Simulation summary

KLa2NbO6 (C2/m) / HSE06 / calculated bandgap: 5.31 eV
cubic perovskite CsHgCl3 / r2SCAN+rVV10 / shear modulus: 14 GPa / Young's modulus: 38 GPa
DyNi2Si2 (I4/mmm) / PBE / shear modulus: 71 GPa / Young's modulus: 182 GPa
double perovskite Ca3WO6 / r²SCAN / formation energy: -3.06 eV atom⁻¹ [observed: formation enthalpy = -2930.5 kJ/mol, or -3.0372 eV/atom (298 K)]
SnGe4Te5 (P1) / r2SCAN+rVV10 / cell volume per atom: 28.3 Å³ per atom
post-perovskite Fe2O3 / r2SCAN+U / cell volume per atom: 9.6 Å³ per atom [observed: Fe2O3 (R-3c): volume = 10.06 Å³/atom (diffraction)]
HgMo3Se3 (P63/m) / derived from a Pourbaix diagram (r2SCAN, with tabulated energies of ions and oxides) / largest thermodynamic driving force for aqueous decomposition at pH 0 over the −0.2 to 0.2 V potential window, normalized per Mo atom: 1.09 eV
PtSiSb (P2_13) / r²SCAN / K_0: 134 GPa
B7O9Cl3 (R3) / r²SCAN / formation energy: -2.21 eV atom⁻¹
I (I4_1/amd) / PBE / ρ_calc: 4.74 g/cm3 / decomposition energy (negative if stable): 126 meV atom⁻¹ [observed: I2 (Cmce): density = 4.94 g/cm³]
LiOH·H2O (Pmc2_1) / r2SCAN+rVV10 / formation energy: -1.37 eV atom⁻¹ [observed: LiOH(H2O) (C2/m): formation enthalpy = -188.77 kcal/mol (single crystal, 298 K)]
Na3As-type Na3P / r2SCAN+rVV10 / formation energy: -0.47 eV atom⁻¹ [observed: formation enthalpy = -32 kcal/mol (Na3As type)]
nitratine (NaNO3) / r2SCAN+rVV10 / ρ_calc: 2.38 g/cm3 / decomposition energy (negative if stable): -254 meV atom⁻¹ / E_coh per atom: 3.94 eV atom⁻¹ [observed: density = 2.261 g/cm³ (soda niter, from X-ray cell), cohesive energy = 1795.4 kJ/mol (enthalpy of atomisation at 298 K)]
UOCl3 (P4_2/mnm) / r2SCAN+rVV10 / ρ_calc: 4.63 g/cm3 / decomposition energy (negative if stable): -1 meV atom⁻¹ / E_coh per atom: 4.99 eV atom⁻¹
BiCdO2Br (I4mm) / r2SCAN+rVV10 / calculated bandgap: 1.81 eV [observed: BiCdO2Br (alloy, I4/mmm): band gap = 2.76 eV (nanostructure, diffuse reflectance)]
USb2O6 (C2/m) / PBE / net magnetization: 0.00 μB/atom